pyrochlore terbium titanate | HSEsol | calculated density 6.93 g/cm³ | energy above the lowest-energy combination of other phases 13 meV atom⁻¹ [lab value: density = 6700 kg/m³]
orthorhombic La<sub>3</sub>Cu<sub>4</sub>Si<sub>4</sub> in Immm, no. 71 | DFT (r2SCAN) | calculated density 6.09 g/cm³ | energy above the lowest-energy combination of other phases -6 meV atom⁻¹ | atomisation energy per atom 4.84 eV per atom | DOS(E<sub>F</sub>) 0.39 per eV per atom
CaZn16Be15Se32 in I-4 | B3LYP | enthalpy of formation -0.96 eV per atom
monoclinic MnGe<sub>2</sub>Se<sub>4</sub> in C2/m, no. 12 | r²SCAN+U+rVV10 | net magnetization 0.00 μB/atom
orthorhombic ScAsTe in Pnma, no. 62 | r²SCAN+rVV10 | elongation of the equilibrium crystal shape 1.13 | flatness of the equilibrium crystal habit 1.07 | area fraction of the dominant facet family in the Wulff shape 32 % | area-averaged γ of the equilibrium crystal shape (ECS) 0.81 J/m2 | E<sub>form</sub> (5 nm NP) -0.992 eV per atom | equilibrium morphology sphericity 0.946
monoclinic ZrTi<sub>4</sub>N<sub>6</sub> in C2/m, no. 12, temperature: 300 | Boltzmann equation in PET-MAD, on a structure that the potential relaxed and DFT didn't | mode-averaged relative phonon linewidth ⟨Γ/ω⟩ (MLFF + BTE, 300 K) 1.92 % | off-diagonal share of the lattice thermal conductivity at 300 K in an MLIP-based BTE calculation 5.83 % | proportion of heat-carrying phonon scattering due to 4-phonon interactions at 300 K (Peierls-Boltzmann equation, machine-learning force field) 10.4 % | Λ<sub>50</sub> at 300 K (phonon BTE, MLIP) 26.3 nm
Cs2NiO2 in I4/mmm | r²SCAN+U | computed lowest direct bandgap 2.82 eV
rhombohedral UHfN<sub>2</sub> in R-3m, no. 166, neutral N vacancy (VN) | DFT (r2SCAN) | change in total supercell magnetisation on introducing a vacancy 0.58 Bohr magnetons
hexagonal Hf<sub>3</sub>Ti<sub>7</sub>Ga<sub>3</sub>Sb<sub>3</sub> in P-62m, no. 189 | DFT (r2SCAN) | enthalpy of formation -0.56 eV per atom
NdCu2Zn9 in No. 141 | DFT (r2SCAN) (remark: 4f levels left out) | computed VBM–CBM gap 0.00 eV
hexagonal LiSrP in P6<sub>3</sub>/mmc, no. 194 | hybrid DFT (HSE06) | computed lowest direct bandgap 2.18 eV | computed E<sub>gap</sub> with SO coupling 2.04 eV
RhSnS in Pbca, (010) surface | DFT (r2SCAN) | WF 4.61 eV
Ca3Ru2O7 in Cmc21 | DFT (r2SCAN) | first-step weight loss due to O<sub>2</sub> release 14.7 %
Sr2Sc2O5 in C2/m, pH: 7 | a Pourbaix diagram (r²SCAN, with tabulated energies of ions and oxides) | energy above the Pourbaix hull at pH = 7 and E = 1.23 V 0.50 eV per atom | fraction of non-O, non-H atoms dissolved or released as gas at pH 7 and 1.23 V 50 % | PBR based on oxygen-containing solid products (pH 7, 1.23 V) 0.4
linnaeite (tricobalt tetrasulfide) | BEEF-vdW | enthalpy of formation -0.39 eV per atom [lab value: formation enthalpy = -359.2 kJ/mol (298 K)]
LaAu2 in Imma, (010) surface | DFT-PBEsol | WF 2.77 eV